| compound | symmetry | system | method | remark | result | experiment |
|---|---|---|---|---|---|---|
| 1T-tin diselenide | P3̄m1 | Hf_Sn defect, -1% biaxial strain in the (0001) plane, 1/9 doping | HSE06@PBE | - | calculated largest gap near EF 1.209 eV; calculated HOMO-LUMO gap 1.209 eV | undoped SnSe2 (CdI2 type (C6), P-3m1): band gap = 1.0 eV (indirect) |
| WCoMo2 | C2/m | - | MACE-MPA-0 (machine-learned potential) | - | formation energy from the elements 0.18 eV per atom | - |
| FeNiB2 | Amm2 | - | CHGNet 0.3.0 (machine-learned potential) | - | volume per atom 8.0 A^3/atom | - |
| monoclinic hafnium titanium silicide (HfTiSi₄) | P2/c | (001) face, 8.4 Å thick film | PBE | - | D(E) averaged from about 0.2 eV below to about 0.2 eV above EF 0.539 states/eV per atom | - |
| rocksalt sodium bromide(110) | Fm3̄m | 10.6 Å thick film | PBE+D4 | - | specific surface energy 0.34 J/m^2 | NaBr (Fm-3m): surface energy = 0.178 J/m² ((001) face, extrapolated to 0 K, cleavage or contact angle) |
| β-Ga2O3 | C2/m | (100) surface, 6.0 Å film | PBE+D4 | doubtful: it includes the strain energy of another functional's geometry | specific surface energy 0.79 J/m^2 | - |
| bcc potassium | - | - | PBEsol | - | D(E) averaged from about 0.4 eV below to about 0.4 eV above EF 0.768 states/eV per atom | - |
| orthorhombic manganese vanadium oxide (MnVO₄) | Pmn2₁ | (100) face, 5.7 Å thick film | WC | - | magnetic moment 0.66 μB/atom | - |
| trigonal tellurium(0001) | - | 17.9 Å thick film | HSE06 | - | calculated VBM–CBM gap 0.00 eV | bulk Te (P3121): band gap = 0.33 eV |
| tetragonal intermetallic RhCuAl₆ | P4/mmm | Sn_Al defect (next to 9 Al and 4 Rh), 1 out of 24 | PBEsol | doubtful | D(E) averaged from about 0.4 eV below to about 0.4 eV above EF 0.413 states/eV per atom | - |
| monoclinic Ge₂SeTe | P2₁/m | - | HSE06@PBE | - | calculated VBM–CBM gap 0.40 eV | - |
| trigonal Mo₄S₇Se | P3m1 | neutral Hᵢ defect, 48-atom host supercell | PBE+D3(BJ) | - | largest host-atom relaxation distance 0.076 Å | - |